When orthorhombic ZrGe2SiO8 (Immm, no. 71) is calculated with r2SCAN, the ΔE_f is -2.41 eV per atom.

When hexagonal SnAu (P63/mmc, no. 194) is calculated with PBE, the ΔE_f is -0.02 eV per atom. In the lab, it shows a formation enthalpy of -30.5 kJ/mol (at 273 K, by metal solution calorimetry).

When tetragonal ZrTi2N3 (I4/mmm, no. 139) is calculated with optB86b-vdW, the ΔE_f is -1.91 eV per atom.

We ran MS2 on trigonal Co2NiSi6 (P-3m1, no. 164) (remark: doubtful: it includes the strain energy of another functional's geometry) and found that its ΔE_f is -0.27 eV per atom.

We ran LDA on monoclinic AlSb (Cm, no. 8) (relaxed from P1) (remark: doubtful: it includes the strain energy of another functional's geometry) and found that its ΔE_f is 0.07 eV per atom. As measured, AlSb (F-43m) has a formation enthalpy of -50.4 kJ/mol, or -0.261 eV per atom.

When cubic BiSb (Fm-3m, no. 225) is calculated with WC (remark: doubtful: it includes the strain energy of another functional's geometry), the ΔE_f is 0.03 eV per atom.

When orthorhombic HfWO5 (Amm2, no. 38) is calculated with PBE, the ΔE_f is -2.68 eV per atom.

When rhombohedral KHgBr3 (R3c, no. 161) is calculated with PET-OMat-S (machine-learned potential), the ΔE_f is -1.07 eV per atom. In the lab, KHgBr3 (phase not stated) shows a formation enthalpy of -550.2 kJ/mol.